Simulation summary

Crystal	Space group	Case	Method	Atomic volume [Å³/atom]	experimental value
tetragonal CsPd$_3$Bi$_2$	I4mm, No. 107	-	r²SCAN+rVV10	26.4	-
tetragonal Cr$_5$Ge$_3$	I4/mcm, No. 140	treated as non-magnetic	r2SCAN	12.4	-
tetragonal NdRuSi$_3$	I4mm, No. 107	-	r2SCAN	17.6	-
Ti2RhGa8	P4/mmm	-	r2SCAN	15.7	-
EuO	Fm-3m	-	HSE06	16.8	volume 17.01 Å³/atom (diffraction)
hexagonal BaAg$_5$	P6/mmm, No. 191	-	PBE	23.4	volume 22.42 Å³/atom (diffraction)
orthorhombic Ca$_2$Ru$_2$Al	Immm, No. 71	-	r2SCAN	20.8	-
ZnAlF5	C2/c	-	r2SCAN	11.3	-
monoclinic sodium pentafluorotellurate(IV)	Cm, No. 8	-	r2SCAN	15.3	NaTeF5 (Pnma): volume 15.44 Å³/atom (diffraction)
TiNF	R-3m	-	r²SCAN+D4	13.3	-
orthorhombic caesium metaarsenite	Pbcm, No. 57	-	r2SCAN	22.7	-
monoclinic PbAlF$_5$	C2/c, No. 15	-	r2SCAN	13.1	-
high-temperature barium metasilicate	-	-	r2SCAN	16.1	-
β-copper tetraiodomercurate	I$\bar{4}$2m, No. 121	-	HSE06+D3	31.0	volume 32.45 Å³/atom (diffraction)
3R-copper(I) gallium oxide	-	-	r²SCAN+rVV10	10.8	volume 11.32 Å³/atom (diffraction)
RaPdP	P213	-	r2SCAN	25.1	-
tetragonal LiErO$_2$	I4$_1$/amd, No. 141	-	r2SCAN	12.3	volume 12.53 Å³/atom (diffraction)
cubic BaCuSi	P2$_1$3, No. 198	-	r2SCAN	24.1	-
orthorhombic TcFeAl$_4$	F222, No. 22	-	r2SCAN	13.7	-
trigonal bismuth(III) chloride	P$\bar{3}$, No. 147	-	HSE06+D3	26.2	BiCl3 (Pna21): volume 27.58 Å³/atom (diffraction)
tetragonal ThHfSb	I4/mmm, No. 139	-	r²SCAN+rVV10	26.4	-
rhombohedral RbBiCo$_2$O$_6$	R$\bar{3}$, No. 148	-	r2SCAN	15.7	-
ZrAsP	P4/nmm	-	LDA	17.0	-
monoclinic CrUO$_5$(SO$_4$)	P2$_1$/c, No. 14	-	r²SCAN+rVV10	15.9	-
hexagonal SrAgAs	P6$_3$/mmc, No. 194	-	PBE	25.5	volume 24.55 Å³/atom (diffraction)
orthorhombic CaCo$_2$O$_4$	Pmmn, No. 59	-	r2SCAN	10.6	-
tetragonal ZrNi$_4$As$_2$	P4$_2$/mnm, No. 136	-	r2SCAN	13.2	-
trigonal SrAlH$_4$Cl	P3m1, No. 156	-	r2SCAN	14.1	-
LaTh3N5	P3m1	-	r2SCAN	18.3	-
monoclinic InSn$_2$TaO$_8$	C2/c, No. 15	-	r2SCAN	12.0	-
Na2B3N3S	P321	-	r²SCAN+rVV10	14.0	-
orthorhombic BaPaRhIr	Pmmn, No. 59	-	r2SCAN	26.5	-